Calculated properties

- TiFeSi (space group P-62m): DFT-r2SCAN mean atomic volume 13 A^3/atom [experiment: TiFeSi (Ima2): volume 13.23 Å³/atom (diffraction)]
- Bi4Ti3O12 (space group I4/mmm): DFT-r2SCAN net magnetization 0.0 Bohr magnetons per atom
- monoclinic V6W3Mo (space group P2_1/m, no. 11): DFT-r2SCAN crystal density 11.12 g/cc, decomposition energy (negative if stable) 6 meV per atom, energy of cohesion 5.83 eV per atom, density of states at the Fermi level 0.87 per eV per atom
- tetragonal LuFe4Al8 (space group I4/mmm, no. 139): DFT-r2SCAN maximum on-site magnetic moment 1.95 Bohr magnetons, net magnetization 0.43 T, absolute spin polarisation at the Fermi level 45 %, magnetic energy difference ΔE = E_other − E_FM (lowest-energy other order) 5 meV per magnetic atom [experiment: ordered moment 1.3 μB (for Fe)]
- α-BaZn2As2: DFT-HSE06 computed VBM–CBM gap 0.7 eV [experiment: BaZn2As2 (tetragonal ThCr2Si2-type (beta), I4/mmm): band gap 0.23 eV (ceramic, four-probe dc conductivity)]
- trigonal Bi4SnTe7 (space group P-3m1, no. 164), (10-14) surface: r²SCAN+rVV10 surface formation energy 0.4 J m⁻²
- rhombohedral LuSc(BO3)2 (space group R-3, no. 148): DFT-r2SCAN net magnetization 0.0 Bohr magnetons per atom
- monoclinic CsFeF3 (space group C2/c, no. 15): r²SCAN+U mean atomic volume 16 A^3/atom [experiment: CsFeF3 (P63/mmc): volume 16.31 Å³/atom (diffraction)]
- triclinic GaV2O5 (space group P-1, no. 2): r²SCAN+U modulus of rigidity 91 GPa, Young's modulus E 239 GPa
- L11 NiCu (space group R-3m, no. 166): DFT-r2SCAN heat of formation 0.0 eV per atom
- orthorhombic Br3Cl (space group Amm2, no. 38): DFT-HSE06 computed VBM–CBM gap 2.6 eV
- cubic Mn2CoAl (space group F-43m, no. 216): DFT-r2SCAN bulk modulus 105 GPa
- cubic CsB6 (space group Pm-3m, no. 221): DFT-r2SCAN mean atomic volume 12 A^3/atom
- tetragonal Al2SiTe (space group I-42d, no. 122): diffusion Monte Carlo on cohesion (with LDA's fixed nodes, against r²SCAN) DMC correction to the cohesive energy 0.03 eV per atom
- chalcopyrite AgInSe2 (space group I-42d): an optimally tuned hybrid with spin-orbit coupling computed VBM–CBM gap 1.1 eV [experiment: band gap 1.2 eV (powder, optical band gap)]
- orthorhombic Mn3Ir5 (space group Cmmm, no. 65): DFT-r2SCAN crystal density 16.97 g/cc, decomposition energy (negative if stable) 37 meV per atom, energy of cohesion 5.99 eV per atom, density of states at the Fermi level 0.77 per eV per atom
- zinc-blende CdSe (space group F-43m): r²SCAN+rVV10 computed derivative of the energy gap with respect to ln V -2.17 eV, band gap pressure coefficient 40.1 meV per GPa, computed hydrostatic deformation potential of the lowest direct gap (dE_g^dir/dlnV) -2.17 eV
- monoclinic Ca2NdNbO6 (space group P2_1, no. 4): DFT-r2SCAN (remark: 4f levels left out) computed VBM–CBM gap 4.3 eV
- orthorhombic ScZr2N (space group Cmmm, no. 65): DFT-r2SCAN modulus of rigidity 43 GPa, Young's modulus E 113 GPa
- tetragonal CaGa2GeN4 (space group I-42m, no. 121), (102) surface: DFT-r2SCAN surface formation energy 1.5 J m⁻²
- monoclinic BaCaCoN2 (space group C2/m, no. 12), (100) surface: DFT-r2SCAN surface formation energy 0.6 J m⁻²
- hexagonal Mn3Ir (space group P6_3/mmc, no. 194): DFT-r2SCAN mean atomic volume 14 A^3/atom
- monoclinic Ba2GeTe2Se2 (space group P2_1/m, no. 11): DFT-HSE06 computed VBM–CBM gap 1.6 eV
- orthorhombic ZnAl2GeN4 (space group Pmn2_1, no. 31): DFT-r2SCAN net magnetization 0.0 Bohr magnetons per atom